Computed values

compound  symmetry  case  functional  remark  average volume per atom [Å³/atom]  experimental value
gadolinium scandium oxide  #62  -  DFT-PBEsol  -  12  volume = 12.47 Å³/atom (diffraction)
Pt$_3$SSe$_5$  #156  -  PBE+D3(BJ)  -  19  -
B3 aluminium antimonide  -  +2.4% isotropic strain within the (111) plane  PET-OMAD-S (machine-learned potential)  -  30  unstrained AlSb (F-43m): volume = 28.86 Å³/atom (diffraction)
Co3Al  P-3m1  -  DFT-PBE  not the ground state  12  -
WPtS$_2$Se$_2$  #12  -  DFT (LDA)  -  19  -
Ru$_2$FeSn  #225  -  DFT-PBE  -  15  volume = 14.91 Å³/atom (diffraction)
zinc-blende ZnSe  F-43m  -2% biaxial strain in the (001) plane  RPBE+D3  -  22  unstrained ZnSe (F-43m): volume = 22.55 Å³/atom (diffraction)
rhombohedral TiAlO₃  R3c  -  DFT (LDA)  -  9  -
Ag3In5Sn3Sb  Amm2  -  DFT-PBEsol  -  26  -
ordered W$_{0.75}$Mo$_{0.25}$S$_2$  #187  -4.5% isotropic strain within the (0001) plane  GFN1-xTB (tight binding)  -  16  -
MnFe$_2$Ni  #156  -  SevenNet-0 (machine-learned potential)  -  11  -
TiVGe2  Pmmm  at 6 GPa  DFT-PBE  -  15  -
Hf3ZrO8  Amm2  -  optB88-vdW  -  11  -
Mg$_4$Ni$_3$  #12  -1.5% isotropic strain within the (001) plane  MACE-MPA-0 (machine-learned potential)  -  16  -
delta′-NbN  P63/mmc  -2% biaxial strain in the (10-10) plane  DFT-PBEsol  -  10  unstrained NbN (P63/mmc): volume = 10.55 Å³/atom (diffraction)
wurtzite CdS  P63mc  +0.75% biaxial strain in the (0001) plane  SevenNet-0 (machine-learned potential)  -  26  unstrained CdS (P63mc): volume = 25.12 Å³/atom (diffraction)
CdI2-type stannic selenide  -  pressure: 2 GPa  DFT (LDA)  -  23  SnSe2 (P-3m1) at ambient pressure: volume = 25.74 Å³/atom (diffraction)
Nb$_2$Cr$_2$CN  #99  uniaxially strained by -1.5% along [100]  PET-OMat-S (machine-learned potential)  -  12  -
NiAl$_2$  #164  uniaxially strained by -0.8% along [0001]  PET-MAD-S 1.6 (machine-learned potential)  -  13  -
Sn2Si5Ge  P3m1  -1% uniaxial strain along [11-20]  DFT-PBE  -  24  -
Ir$_5$NiZn$_6$B$_3$  #63  -  DFT-PBE  -  13  -
ordered Al$_{0.25}$In$_{0.75}$P  #215  -  PET-OMat-S (machine-learned potential)  -  25  -
rock-salt strontium monosulfide  -  pressure: 4.5 GPa  DFT-PBE  -  26  SrS (Fm-3m) at ambient pressure: volume = 27.26 Å³/atom (diffraction)
SrEuMg$_4$Sb$_4$  #10  -  PBEsol+U  -  29  -